compound & space group & case & method & remark & result & measured \\
\hline
lead germanide PbGe7 & P-4m2, #115 & - & DFT (LDA) & - & electronic density of states near the Fermi level (within about 0.2 eV) 0.036 states/eV per atom; GH 42.43 GPa; Young's modulus (Voigt–Reuss–Hill average) 104.2 GPa; C11 124.8 GPa; C12 25.77 GPa; C13 41.36 GPa & - \\
calcium chromate & I41/amd, #141 & - & rMS-RPBEl & - & average volume per atom 14.7 Å³/atom & volume 13.89 Å³/atom (diffraction) \\
tin sesquioxide & C2/m, #12 & +2% (001) biaxial strain, out-of-plane dimension fixed & HSE06+D3(BJ) & - & calculated E_gap 1.97 eV & - \\
GaCl & Cmcm & +1.6% uniaxial strain along [001] & B1WC & - & calculated E_gap 0.87 eV & - \\
KBC & P63/mmc, #194 & - & SevenNet-0 (machine-learned potential) & doubtful: it relaxed to a cell whose proportions differ from the given one's by over 8%; without LO-TO splitting & ω_max(Γ) 906 cm⁻¹ & - \\
Hf2ZrTi3N6 & C2/m & +0.8% uniaxial strain along [100] & DFT-PBEsol & - & electronic density of states near the Fermi level (within about 0.4 eV) 0.382 states/eV per atom; E_strain 0.799 meV atom⁻¹; uniaxial stress (+ tensile, − compressive) 3.077 GPa & - \\
2H-NbS2 & P63/mmc & - & rev-vdW-DF2 & - & electronic density of states near the Fermi level (within about 0.2 eV) 0.910 states/eV per atom & - \\
scandium silver selenide ScAgSe2 & R3m, #160 & ε_[0001] = +1.5%, uniaxial & DFT (r2SCAN) & - & unit cell dimension a 3.904 Å; lattice constant c 21.72 Å; density 5.400 g/cm3; mean nearest-neighbor separation 2.642 Å; distance from scandium to the closest atom in its first coordination shell 2.678 Å; longest Sc–X distance (X = first-shell neighbor) 3.232 Å & unstrained ScAgSe2 (orthorhombic, AgErSe2 type, P212121): density 5.33 g/cm³ (X-ray density) \\
MgTi3C & Pm-3m & - & TM & - & average volume per atom 15.2 Å³/atom & - \\
strontium zinc silicide Sr2ZnSi & Amm2, #38 & - & DFT-PBEsol & - & bulk modulus B0 35 GPa & - \\
ordered Ba0.5Sr0.25Ca0.25S & P2/m, #10 & ε_[100] = +1.5%, uniaxial & sX-LDA & - & calculated E_gap 2.54 eV & - \\
NiAs-type barium oxide & P63/mmc, #194 & -2% biaxial strain parallel to (10-10) & WC & - & calculated direct band gap 2.371 eV & unstrained BaO (NaCl type, Fm-3m): smallest direct gap 3.98 eV (single crystal, 2 K, direct gap at X point) \\
scandium potassium telluride ScKTe2 & P-3m1, #164 & in the unit cell of ScAgTe2 & DFT-PBEsol & doubtful & εs 15.8 & - \\
Pd-Ag compound PdAg2 & P-3m1, #164 & in the unit cell of PdZn2 & hybrid DFT (HSE06) & - & calculated E_gap 0.00 eV & - \\
InBSb2 & Pmm2, #25 & - & hybrid DFT (HSE06) & - & electronic density of states near the Fermi level (within about 0.2 eV) 0.350 states/eV per atom & - \\
Al2Se2Te & I41md, #109 & ε_[100] = -4.5%, uniaxial & DFT (r2SCAN) & without LO-TO splitting & ω_max(Γ) 441 cm⁻¹ & - \\